## hanawaltite (Hg₇O₃Cl₂), -1% biaxial strain parallel to (001)
DSH+SOC results
theoretical band gap: 2.23 eV

## Rb₂I₃BrF₂ (space group Amm2), Amm2 chemical order, 0% hetero-pairs
PET-MAD-S 1.6+D3(BJ) (machine-learned potential) results
remark: doubtful
ΔHf: -1.64 eV atom⁻¹

## Ti2Si2O7 (space group C2/m), +0.75% uniaxial strain along [010]
MS-B86bl results
magnetization M: 0.18 μB/atom

## β-InSe (space group P63/mmc), -2% uniaxial strain along [0001]
rVV10 results
ΔE vs. the undeformed cell: 1.459 meV/atom
uniaxial stress (tension positive): -0.792 GPa

## RuPtNi₂Ge₂ (space group P4mm)
SevenNet-0 (machine-learned potential) results
single-crystal elastic constant C11: 177.5 GPa
single-crystal elastic constant C12: 202.7 GPa
single-crystal elastic constant C13: 152.8 GPa
single-crystal elastic constant C33: 210.3 GPa
single-crystal elastic constant C44: 19.94 GPa

## ScPt₆Cd (space group P4/mmm)
HSEsol results
volume: 15.4 A^3/atom

## TaHf₇N₄ (space group P3m1), +0.8% biaxial strain parallel to (0001)
PET-OMat-S (machine-learned potential) results
ΔE vs. the undeformed cell: 2.173 meV/atom
mean in-plane normal stress in the tension-positive convention: 2.812 GPa

## ordered Sr₀.₅Ca₀.₅PbTe₂ (space group Cmmm)
HSEsol results
theoretical band gap: 1.44 eV

## Nb2TaMo (space group Fm-3m)
DFT (LDA) results
volume: 16.5 A^3/atom

## Fr₂NiH₄ (space group I4/mmm), external pressure of 1.5 GPa
DFT-HSE06 results
theoretical band gap: 2.56 eV

## C₄H₆O₄ (space group P2₁/c)
rVV10 results
compression modulus: 14 GPa

## PbBeZn₂S₄ (space group P3m1)
DFT-r2SCAN results
volume: 21.1 A^3/atom

## cubic perovskite CsPbCl₃, [110] axis strained uniaxially by +2%
DFT (LDA) results
volume: 33.4 A^3/atom
measured: unstrained CsPbCl3 (Pm-3m): volume = 35.22 Å³/atom (diffraction)

## CsAuHgSe₂ (space group Cmme)
DFT-PBEsol results
effective mass of electrons: 0.25 m_0

## Co₆Cu (space group C2/m)
DFT-PBEsol results
ΔHf: 0.06 eV atom⁻¹

## ordered HfS₁.₅Se₀.₅ (space group R3m), at the lattice parameters of Mo₂S₃Se
DFT-r2SCAN results
average DOS within approximately ±0.4 eV of the Fermi level: 0.384 states/eV per atom